DFT-r2SCAN run on Ag2CaGa(211) (space group Pnma, no. 62) finished: surface energy = 0.9 J/m²
HSEsol run on AlPSZn (space group R3m, no. 160) finished: static εr = 9
DFT-r2SCAN run on Nd2NiO4 (space group P42/ncm, no. 138) finished: bulk modulus B = 148 GPa
DFT-r2SCAN run on Ta4NiAl (space group P4/mcc) finished: formation enthalpy = -0.2 eV/atom
the bands' velocities (r2SCAN, with PBEsol's spin-orbit correction) run on CScTa (space group R-3m, no. 166), spin-orbit: if heavy finished: ħω_p (r2SCAN, incl. any SOC correction) = 3.34 eV
TASK run on Ba3N2Sb2Sr3 (space group P63/mmc, no. 194) finished: calculated offset of the lowest direct gap above the band gap from the TASK meta-GGA = 0.00 eV
AMSET without the carriers' screening of phonons (r2SCAN's bands fitted to HSE06's, with spin-orbit coupling) run on Zn2HfO4 (space group C2/m) finished: relative contribution of polar optical phonons to electron scattering in the pure crystal at 900 K = 98 %, n-type power factor anisotropy at 900 K (AMSET, best-axis peak over worst-axis value at the same doping) = 1.3, n-type PF_max at 900 K (AMSET, best axis) = 2.4 μW/(cm K²), n-type electrical conductivity from AMSET at a carrier density of 10¹⁹ cm⁻³ and T = 900 K = 13 S/cm, electron mobility at n = 10¹⁹ cm⁻³ and 900 K (AMSET) = 8 cm² V⁻¹ s⁻¹
G0W0 with spin-orbit coupling run on AgHg2AlSe4 (space group I-42m) finished: calculated band gap = 0.9 eV
DFT-r2SCAN run on LaO4Pd2 (space group I41/a, no. 88) finished: theoretical density = 7.61 g/cm³, ΔE vs. competing phases = -33 meV per atom, cohesive energy Ec = 5.12 eV/atom, DOS(EF) = 0.54 per eV per atom
DFT-r2SCAN run on sodium tellurate(IV) (space group P21/c, no. 14), (011) face finished: surface energy = 0.2 J/m²
r2SCAN+rVV10 run on Bi6In2Sr5(120) (space group Pbam, no. 55) finished: WF = 3.5 eV
r2SCAN+U run on ZnNiP4O12 (space group C2/c) finished: mean atomic volume = 12 A^3/atom; vs experiment: volume = 11.65 Å³/atom (diffraction)
Boltzmann equation in r2SCAN, with Be's mass set to 24.3 run on CuBe2GaSe4 (space group I-42m), temperature: 300, mass of: Be, mass: 24.3 finished: wave-like tunneling fraction of the lattice thermal conductivity at 300 K from the Boltzmann transport equation in r2SCAN with the mass of one element altered = 1.00 %, four-phonon scattering fraction for heat-carrying modes at 300 K from the Boltzmann transport equation with r2SCAN and an altered atomic mass for one element = 10.0 %, mean free path above which phonons carry half of the heat at 300 K (Boltzmann transport equation, r²SCAN, altered mass for one element) = 129.0 nm, lattice thermal conductivity along the a axis at 300 K from the Boltzmann transport equation in r2SCAN with the atomic mass of one element changed = 16.01 W/(m K), b-axis lattice thermal conductivity at 300 K (BTE, r2SCAN) with the atomic mass of one element changed = 16.01 W/(m K), κL along c at 300 K (r2SCAN BTE, mass of one atomic species changed) = 13.37 W/(m K)
r2SCAN+rVV10 run on Mg2GaSbN4 (space group Pmn21), (010) surface finished: ionization energy = 5.0 eV
DFT-r2SCAN run on InRhSc2 (space group Fm-3m, no. 225) finished: mean atomic volume = 19 A^3/atom
the Boltzmann equation for a metal (r2SCAN, scaled by Ziman's formula, with PBEsol's spin-orbit correction) run on Hf3InN2 (space group P63/mmc, no. 194) finished: Ziman resistivity ρe-ph at T = 77 K = 9.76 uOhm cm